First-principles data

crystal & space group & experimental value & method & calculated bandgap [eV] \\
\hline
TlNO2 & P3121 & - & HSE06 & 2.79 \\
Rb2Sn2O3 & R-3m & - & an optimally tuned hybrid with spin-orbit coupling & 2.31 \\
beta-ZnP2 & P21/c & band gap = 1.6 eV (beta, monoclinic, exciton optical spectroscopy) & DD-RSH-CAM with spin-orbit coupling & 1.46 \\
monoclinic Ca(OH)Cl·H$_{2}$O & Cm & - & r2SCAN+D3 & 5.62 \\
tetragonal Pt$_{2}$ZrF$_{8}$ & I422 & - & HSE06 & 3.16 \\
MgNi4Cd & F-43m & - & PBEsol & 0.00 \\
cotunnite-type SrH$_{2}$ & - & - & HSEsol & 3.94 \\
rhombohedral AgYCdTe3 & R3m & - & HSE06 & 1.67 \\
cubic KBaP & F$\bar{4}$3m & - & HSE06 & 1.80 \\
triclinic BrF$_{2}$ & P1 & - & HSE06 & 3.91 \\
orthorhombic MgZnS$_{2}$ & Pna2$_{1}$ & - & r2SCAN+rVV10 & 3.48 \\
tetragonal Ba$_{2}$PtH$_{2}$ & I4/mmm & - & HSE06 & 1.33 \\
orthorhombic LaLuSc$_{2}$O$_{6}$ & Pmc2$_{1}$ & - & r2SCAN & 4.80 \\
cubic MgH$_{2}$ & Fd$\bar{3}$m & - & HSE06 & 5.51 \\
Pb2Fe5O9 & Cm & - & r2SCAN+U & 0.68 \\
trigonal Mg$_{2}$VO$_{3}$ & P$\bar{3}$m1 & - & HSE06 & 3.15 \\
rhombohedral K$_{4}$Fe$_{3}$F$_{12}$ & R$\bar{3}$m & - & r2SCAN+U & 1.49 \\
rhombohedral NiMnF$_{6}$ & R$\bar{3}$ & - & HSE06 & 3.74 \\
orthorhombic Cd$_{2}$(OH)$_{3}$F & Imm2 & - & HSE06 & 3.50 \\
rhombohedral AuAlS$_{2}$ & R$\bar{3}$m & - & HSE06 & 2.48 \\
tetragonal RbAlSiS$_{4}$ & I$\bar{4}$ & - & DD-RSH-CAM with spin-orbit coupling & 6.12 \\
Co$_2$CeB$_2$N & I4/mmm, No. 139 & - & r2SCAN & 0.00 \\
triclinic MgF$_{2}$·5H$_{2}$O & P$\bar{1}$ & - & DD-r2SCANH & 11.13 \\
tetragonal ScVGe & I4/mmm & - & r2SCAN & 0.00 \\